Q: What does SevenNet-l3i5 (machine-learned potential) give for Sc$_{4}$RhCo$_{3}$ (P4/mmm)?
A: The C$_{44}$ is 19.42 GPa, the ν (Hill average) is 0.407, the longitudinal wave velocity of the polycrystalline aggregate is 5.333 km s⁻¹, the polycrystalline transverse sound velocity is 2.108 km s⁻¹ and the Debye temperature from elastic constants is 283.9 K.

Task: estimate the DFT-LDA result for Na$_{2}$IrF$_{6}$ (P-31m) (+1% (0001) biaxial strain).
Answer: DOS near E$_{F}$ (about ±0.2 eV) 0.844 states/eV per atom, spin polarization ratio near the Fermi energy -93.99 % and highest spin moment of any atom 0.661 μ_B

Task: estimate the HSE result for NbW$_{2}$S$_{6}$ (Cm).
Answer: computed energy band gap 0.00 eV

Q: What does GGA-PBEsol give for Ta4Cr3 (I4/mmm)?
A: The volume is 14.8 Å^3/atom.

Q: What does GGA-PBEsol give for Fe3UB2 (P6/mmm) (+3% biaxial strain parallel to (0001)) (remark: without LO-TO splitting)?
A: The highest-frequency Γ mode without LO–TO splitting is 678 1/cm.

Q: What does PET-MAD-S 1.6 (machine-learned potential) give for Sc4AgZn2Al (C2)?
A: The polycrystalline transverse sound velocity is 2.982 km s⁻¹ and the Debye temperature from elastic constants is 368.4 K.

Task: estimate the r²SCAN result for Fe$_{2}$Pd$_{6}$Au (Fmmm) (FM).
Answer: magnetic moment per atom 0.93 μB/atom

Task: estimate the BLYP result for CdMg$_{2}$ZnS$_{4}$ (P3m1) (P3m1 atomic arrangement with 30% mixed pairs).
Answer: computed energy band gap 1.92 eV

Q: What does r²SCAN give for Ca$_{2}$Zr$_{3}$O$_{8}$ (C2/m)?
A: The average electron effective mass is 1.10 m0.

Q: What does HISS give for Cr3Si-type Nb$_{3}$Al (under 1.5 GPa pressure)?
A: The DOS near E$_{F}$ (about ±0.2 eV) is 1.220 states/eV per atom.

Q: What does GGA-PBEsol give for anatase TiO$_{2}$ (I4$_{1}$/amd) ((001) biaxial strain, ε$_{∥}$ = +2%, ε$_{⊥}$ = 0)?
A: The energy relative to the unstrained structure is 12.88 meV/atom and the half-trace of the in-plane stress tensor (compression negative) is 9.060 GPa.

Task: estimate the HSE result for Ag2SbGaTe4 (Ama2) (remark: doubtful: it includes the strain energy of another functional's geometry).
Answer: formation energy per atom -0.16 eV per atom

Q: What does GGA-PBEsol give for Co$_{2}$B (Fddd)?
A: The DOS near E$_{F}$ (about ±0.4 eV) is 1.012 states/eV per atom, the spin polarization ratio near the Fermi energy is -42.31 %, the highest spin moment of any atom is 0.992 μ_B and the relative energy vs. the I4/mcm polymorph is 5.23 meV/atom.
When Co2B (tetragonal CuAl2-type, I4/mcm) is measured, the ordered moment is 0.8 μB (for Co).

Q: What does GGA-PBEsol give for monoclinic Cu2GeS3 (Cc) (+3.38% shear strain between [001] and [010])?
A: The computed energy band gap is 0.16 eV.
In the lab, unstrained Cu2GeS3 (Cc) shows a band gap of 1.59 eV (exciton photoluminescence).

Q: What does GGA-PBEsol give for WTi3O8 (Immm) (-1.2% biaxial strain in the (001) plane) (remark: doubtful)?
A: The volume is 10.4 Å^3/atom.

Q: What does DFT-LDA give for V$_{2}$Si (I4/mmm) (remark: doubtful: it includes the strain energy of another functional's geometry)?
A: The formation energy per atom is -0.46 eV per atom.